First-principles data

SrCuSb in P63/mmc; r²SCAN; V/N: 26.1 Å³ per atom
Ho2AlSi2 in Immm; r²SCAN; V/N: 19.9 Å³ per atom; vs measured: volume = 19.78 Å³/atom (diffraction)